Calculated properties

HSE06 hybrid DFT run on Bi₂CdS₄ in I-42d, at 8 GPa finished: calculated band gap = 1.13 eV
HSE06@PBE run on Al₃P₂As in P3m1, +0.5% uniaxial strain along [0001] finished: calculated band gap = 2.01 eV
HSE06@PBE run on GaAlO3 in R3c finished: calculated band gap = 5.68 eV; vs experiment: GaAlO3 (alloy, R-3c): band gap 6.45 eV (film, XPS energy-loss onset)
HSE06@PBE run on GaAlN2 in Pm, +2.4% biaxial strain in the (010) plane, other dimensions held finished: calculated band gap = 3.78 eV
HSE06 hybrid DFT run on cubic BaTiO₃ finished: calculated band gap = 3.13 eV; vs experiment: band gap 3.41 eV (thermal gap from high-temperature equilibrium conductivity (above 600 C), conductivity minimum vs PO2)
r2SCAN meta-GGA run on CdCO₃ in R-3c, on the lattice of MnCO3 finished: calculated band gap = 4.16 eV
DFT (PBEsol) run on ordered Na₁.₅Li₁.₅P in P3m1 finished: calculated band gap = 1.04 eV
GW (G0W0 from PBE) run on ordered Cd₀.₅Zn₀.₅Te in P3m1 finished: calculated band gap = 1.33 eV
HSE06@PBE run on Na2AuP in Cmcm, +0.5% uniaxial strain along [001] finished: calculated band gap = 0.81 eV
r2SCAN meta-GGA run on HfZr₃Ti₂N₆ in Cm, +1% biaxial strain in the (001) plane finished: calculated band gap = 0.00 eV
rev-vdW-DF2 run on CoAgTe₄ in P2/m finished: calculated band gap = 0.00 eV
PBE+D4 run on Ba₂Al₄AsP₃ in P2₁, -1.5% uniaxial strain along [100], other dimensions held finished: calculated band gap = 0.96 eV
revPBE run on ordered Cs₀.₅K₀.₅F in R-3m, on the lattice of CsAgF2 finished: calculated band gap = 6.36 eV
HSE06@PBE run on alpha-CsSnBr₃ finished: calculated band gap = 1.24 eV
DFT (PBE) run on Ti4InAlC2 in P-6m2, -3% biaxial strain in the (0001) plane finished: calculated band gap = 0.00 eV
DFT (PBEsol) run on Hf₂ZrTiN₄ in C2/m, +1.5% shear strain between [001] and [010] finished: calculated band gap = 0.00 eV
PW91 run on Rb₄PCl in P-6m2, at 0.5 GPa (remark: doubtful: the gap is so narrow that the bands may be crossed or inverted) finished: calculated band gap = 0.08 eV
LAK run on In3GaN4 in P3m1, +1.6% uniaxial strain along [0001] finished: calculated band gap = 0.38 eV
HSE06 hybrid DFT run on ordered WS₁.₅Se₀.₅, freestanding sheet, +3% biaxial strain in its plane finished: calculated band gap = 1.81 eV
DFT (PBEsol) run on 2H-BaMnO₃ in P6₃/mmc, at 3 GPa (remark: not the ground state) finished: calculated band gap = 0.00 eV
r2SCAN meta-GGA run on MnZnTe2 in R-3m finished: calculated band gap = 0.00 eV; vs experiment: MnZnTe2 (alloy, F-43m): optical gap 2.0 eV (UV-vis-NIR absorption edge)
r2SCAN+rVV10 run on W₃SnS₆Se₂ in Pm finished: calculated band gap = 0.00 eV
PBE0@PBE run on ZnWO₄ in P2/c, -2% biaxial strain in the (100) plane finished: calculated band gap = 5.40 eV
PBE0@PBE run on ordered Ge₀.₂₅Si₀.₇₅O₂ in Immm, +6.75% shear strain between [010] and [100] finished: calculated band gap = 6.62 eV